With BEEF-vdW, we obtain for Cs2CaCd2Te4 [C2/m] a directionally averaged hole effective mass (harmonic mean) of 0.581 m_0.
With rev-vdW-DF2, we obtain for RbICl [P-1] an atomic volume of 39.6 Å3/atom.
With HSE, we obtain for Pt2Cl5F3 [Cm] a calculated energy gap of 2.01 eV.
With RS-DDH, we obtain for SrAg6F8 [R-3] a calculated energy gap of 3.30 eV.
Calculations on TiNbAlC [P6_3mc] with rev-vdW-DF2 (remark: doubtful: it includes the strain energy of another functional's geometry) yield a ΔH_f of -0.70 eV/atom.
With r²SCAN, we obtain for In5GaP6 [P31m] (remark: without LO-TO splitting) a highest-frequency Γ mode without LO–TO splitting of 350 cm⁻¹.
Calculations on CuAu-ordered GaAlN2 (shear strain of +1.12% between the [100] and [001] directions) with GGA-PBEsol (remark: without LO-TO splitting) yield a highest-frequency Γ mode without LO–TO splitting of 688 cm⁻¹.
With HSE, we obtain for Hf3Zr [P-6m2] a near-Fermi-level density of states (DOS, window half-width ≈ 0.2 eV) of 0.518 states/eV per atom, an average v_F of 4.993 10⁵ m/s, a G_Hill of 65.81 GPa, a Hill-averaged Young's modulus of 163.8 GPa, an elastic tensor component C11 of 192.4 GPa and an elastic tensor component C12 of 66.87 GPa.
Calculations on VWRhNi [Pmmm] with HSE (remark: without LO-TO splitting) yield a highest-frequency Γ mode without LO–TO splitting of 275 cm⁻¹.
With GGA-PBEsol, we obtain for HfGe3Si2N8 [R3m] a ΔH_f of -0.55 eV/atom.
Calculations on L12 yttrium trialuminide with HSE (remark: doubtful: it includes the strain energy of another functional's geometry) yield a ΔH_f of -0.48 eV/atom. Experimentally, YAl3 (P63/mmc) has a formation enthalpy of -185.6 kJ/mol (Calvet calorimetry).
Calculations on Ga4Se5S [Cm] with GGA-PBEsol yield a CBM effective mass of 0.22 m_0.